DFT results

Q: What does PBEsol+DMFT give for TiCrAgS4 in P2/m?
A: The largest screened d-shell local moment in the paramagnetic phase is 2.942 Bohr magnetons and the maximum instantaneous local moment of a d shell is 3.200 Bohr magnetons.

Q: What does PBEsol give for a gallium-for-arsenic substitution in tetragonal Cu3AsS4 (1/5 substitution)?
A: The electronic density of states near the Fermi level (within about 0.4 eV) is 0.360 states/eV per atom.

Q: What does GW (G0W0 from PBE) give for gallium monosulfide in R-3m?
A: The theoretical widest band gap in the vicinity of the Fermi level is 2.486 eV and the theoretical electronic gap between occupied and empty levels is 2.486 eV.
Experimentally, GaS (3-layer polytype, R-3m) has a band gap of 2.55 eV (film, room-temperature photoluminescence).

Task: estimate the rev-vdW-DF2 result for BiGa3Sb2Se6Te3 in P31m.
Answer: electronic density of states near the Fermi level (within about 0.4 eV) 0.177 states/eV per atom and ΔE_mix vs. P3m1 GaSbSe2Te and P3m1 GaBiSe2Te -0.276 meV/atom

Task: estimate the PET-OMat-S (machine-learned potential) result for the (001) facet of nickel monosilicide in Pmmn (9.4 Å slab).
Answer: surface formation energy 1.9 J/m²

Q: What does PBEsol+DMFT give for NbMnAs in P-62m (remark: not the ground state)?
A: The largest screened d-shell local moment in the paramagnetic phase is 2.209 Bohr magnetons and the maximum instantaneous local moment of a d shell is 2.788 Bohr magnetons.

Q: What does PBEsol+DMFT give for the (100) facet of InPd2BaGe in P4/nmm (4.5 Å slab)?
A: The largest screened d-shell local moment in the paramagnetic phase is 0.009 Bohr magnetons, the maximum instantaneous local moment of a d shell is 0.668 Bohr magnetons and the quasiparticle mass enhancement 1/Z is 1.006.

Task: estimate the PBEsol result for Mg3SiTe in Pm-3m.
Answer: theoretical energy band gap 0.4 eV

Task: estimate the r2SCAN+rVV10 result for a neutral native molybdenum interstitial in ordered W0.25Mo0.75S1.5Te0.5 in P-6m2 (supercell size: 36 atoms) (remark: doubtful: the moment doesn't fit the electron count, so bands are partly filled on this k-mesh).
Answer: total spin moment ms of the cell 0.559 Bohr magnetons and largest local spin magnetic moment μ_spin 0.155 Bohr magnetons

Q: What does PBEsol give for a tungsten-for-hafnium substitution in CoHfGe2 in P4/nmm (1/8 substitution)?
A: The electronic density of states near the Fermi level (within about 0.4 eV) is 0.555 states/eV per atom.

Q: What does WC give for P substituting for S in K2WO3S in P-1 (1 in 4) (remark: doubtful: it includes the strain energy of another functional's geometry)?
A: The substitutional energy is 3.0 eV.

Task: estimate the r2SCAN result for SrAgCuSi2 in I-4m2.
Answer: a 4.288 angstrom and unit cell dimension c 10.20 angstrom

Task: estimate the vdW-DF2 result for a barium-for-titanium substitution in C15 Co2Ti in Fd-3m (1/8 substitution).
Answer: electronic density of states near the Fermi level (within about 0.4 eV) 1.532 states/eV per atom

Q: What does SOGGA give for a (100) film of Ta2Al3 (about 9 Å thick, with Ru for the outermost Al)?
A: The electronic density of states near the Fermi level (within about 0.2 eV) is 0.673 states/eV per atom.

Q: What does HSE06 give for the (100) surface of BaFeP in P4/nmm (9.5 Å film)?
A: The work function φ is 2.7 eV.

Task: estimate the LDA result for Al3AgLa3Ge2 in P-62m.
Answer: electronic density of states near the Fermi level (within about 0.2 eV) 0.464 states/eV per atom